{"compound": "LiCoF4", "space_group": "P21/c", "method": "GGA-PBE", "largest site-resolved magnetic moment [μB]": 2.86, "saturation magnetisation μ_0M_s [T]": 0.00, "energetic preference for ferromagnetism over the lowest-lying alternative ordering [meV per magnetic atom]": -5, "measured": "ordered moment 3.62 μB (for Co, 2 K, neutron powder diffraction)"}
{"compound": "Li2SiF6 (lithium silicofluoride)", "space_group": "P-31m", "method": "r²SCAN", "shear modulus [GPa]": 49, "E [GPa]": 120}